DFT results

* half-Heusler TiPdGe: HSE06 hybrid DFT average volume per atom 17.1 Å3/atom [measured: TiPdGe (P-62m): volume 15.52 Å³/atom (293 K, diffraction)]
* SmCu4Hg in F-43m: r2SCAN meta-GGA (remark: 4f levels left out) calculated bandgap 0.00 eV
* Sc2GeTe4 in No. 12: AFQMC on cohesion (against r²SCAN) change in cohesive energy on going from DFT to auxiliary-field QMC 0.00 eV/atom
* Mn2Sb2O7 in No. 12: derived from the RPA on the spins' coupling (on r²SCAN+U's orbitals) (remark: too small to rank the orders) ΔE_RPA = E(FM) − E(lowest antiparallel order) 2.2 meV per magnetic atom
* PtTe5 in No. 164: r2SCAN meta-GGA average volume per atom 31.3 Å3/atom
* anorpiment (As2S3) in P-1: HSE06 hybrid DFT calculated bandgap 2.63 eV [measured: As2S3 (phase not stated): band gap 2.44 eV]
* MnAlB in C2/m, (111) surface: r2SCAN meta-GGA surface formation energy 1.69 J/m^2
* Cs2TcCl6 in No. 225, along: 1 1 0: r2SCAN meta-GGA ideal tensile strength (ITS) 1.6 GPa, strain at ultimate tensile strength (UTS) 28 %
* Mn3Co4Al in No. 139: PBEsol+DMFT at 600 K with a fixed double counting, paramagnetic paramagnetic DMFT band gap 0.0 eV, highest DMFT-calculated instantaneous local moment along the quantization axis 3.49 μB, largest long-lived local moment of the paramagnet along a single axis from dynamical mean-field theory 3.28 μB
* HfTi2MnCo8 in No. 160: r2SCAN meta-GGA formation energy -0.24 eV/atom
* PrMnCoSi2 in I-4m2, (001) surface: r2SCAN meta-GGA surface formation energy 1.65 J/m^2
* ZrFe6Ge4 in No. 166: r2SCAN meta-GGA average volume per atom 13.7 Å3/atom
* Zr5Co in No. 63, nonmagnetic calculation: r2SCAN meta-GGA average volume per atom 20.9 Å3/atom
* RbNa5Hg2 in No. 71: r2SCAN meta-GGA formation energy -0.14 eV/atom
* chalcopyrite CuGaS2: AFQMC on cohesion (with the RPA's size correction) cohesive energy from auxiliary-field quantum Monte Carlo 3.92 eV/atom, correlation share of E_coh 44 %
* PtSbS in No. 198, compare: mixture: RPBE GGA-RPBE atomic volume 21.10 Å3/atom, energy of formation E_f at the RPBE level -0.334 eV/atom